According to SCAN, Li2PbCrO4 [I-42m, no. 121] has a reciprocal of the direction-averaged inverse hole effective mass of 0.412 m₀ and a maximum site-projected spin moment of 1.796 Bohr magnetons. At the HSE06 hybrid DFT level, tetraindium triselenide [Pnnm, no. 58] shows a maximum first-shell bond length around indium of 3.578 Å. According to DFT (PBEsol), Ti5Co4Pt [P4/mmm, no. 123] (remark: doubtful) has a unit-cell parameter c of 15.86 Å. According to r2SCAN meta-GGA, delafossite ScAgO2 has an elastic stiffness coefficient c33 of 354.9 GPa, an elastic stiffness coefficient c44 of 11.29 GPa and a Poisson's ratio (Voigt–Reuss–Hill average) of 0.367. According to rVV10, C10F8 [P21/c, no. 14] (remark: doubtful: two programs disagree under rVV10) has a volume per atom of 12 A^3/atom. As measured, it has a volume of 11.76 Å³/atom (100 K, diffraction). At the PET-OMat-S (machine-learned potential) level, MoNbCN [P4/mmm, no. 123] shows an elastic stiffness coefficient c44 of 97.43 GPa, a highest phonon frequency at q = 0 for the cell used in the calculation of 575.1 cm⁻¹, a Poisson's ratio (Voigt–Reuss–Hill average) of 0.316, a longitudinal wave speed cL in a polycrystal of 7.482 km/s, a S-wave velocity of the polycrystalline material of 3.878 km/s and a Debye temperature from elastic wave velocities of 584.8 K. According to HSE06 hybrid DFT, SbGaO2Se [P4mm, no. 99] ((001) in-plane biaxial strain of +1.5%, no out-of-plane cell relaxation) has an average nearest-neighbor distance of 2.149 Å, a min. Ga–1NN distance of 2.037 Å and a maximum first-shell bond length around gallium of 2.037 Å. At the HSE06 hybrid DFT level, Ca3YNP2 [Immm] shows a calculated band-gap energy of 1.3 eV.